ordered Nb0.5Ta0.5W (Cmm2) was studied in WC, where its theoretical band gap equals 0.0 eV.
hcp Lu (-2.25% uniaxial strain along [0001]) was studied in DFT-PBE, where its theoretical band gap equals 0.0 eV. As measured, unstrained Lu (P63/mmc) has a band gap of 0 eV (a metal, no gap).
In2GeSiO7 (Cm) (+2.4% biaxial strain in the (001) plane) was studied in HSE06@PBE, where its theoretical band gap equals 4.0 eV.
Within DFT (LDA), alpha-FeF3 is found to have a theoretical band gap of 1.6 eV.
Within HSE06@PBE, ordered Si1.5Ge1.5N4 (R3) is found to have a theoretical band gap of 4.6 eV.
Within DFT (LDA), PbSiAs2 (R3m) (+1.5% biaxial strain in the (0001) plane) is found to have a theoretical band gap of 0.0 eV.
Within DFT-PBEsol, Ga5AlN6 (R3) (+0.5% uniaxial strain along [0001]) is found to have a theoretical band gap of 2.2 eV.
Fe2Pt3Ni3 (Pmm2) (+1.6% biaxial strain in the (001) plane) was studied in DFT-PBEsol, where its theoretical band gap equals 0.0 eV.
GaAs was studied in DFT-PBE, where its theoretical band gap equals 0.2 eV. In the lab, it shows a band gap of 1.42 eV (zincblende, 298 K).
Within HSE06@PBE, Na2ZnBr4 (Pnma) (-2.25% biaxial strain in the (001) plane, other dimensions held) is found to have a theoretical band gap of 5.0 eV.
ordered Cd0.8Hg0.2Te (R3m) (+1.6% biaxial strain in the (0001) plane) was studied in r²SCANh, where its theoretical band gap equals 0.9 eV. As measured, unstrained Cd0.8Hg0.2Te (alloy, F-43m) has a band gap of 1.05 eV (300 K, optical transmission).
KClF4 (I4/mcm) (on the lattice of KBrF4) was studied in HSE06@PBE, where its theoretical band gap equals 5.5 eV.
ordered AlSb0.6As0.4 (I-4m2) was studied in LAK, where its theoretical band gap equals 1.6 eV.
Within LAK, VTi3Si2Ge2 (Pm) (+2.4% biaxial strain in the (010) plane, other dimensions held) is found to have a theoretical band gap of 0.0 eV.
Within DFT (LDA), Pb3SSeTe (P3m1) is found to have a theoretical band gap of 0.4 eV.
Within GW (G0W0@PBE), cubic CsPbBr3 is found to have a theoretical band gap of 2.4 eV.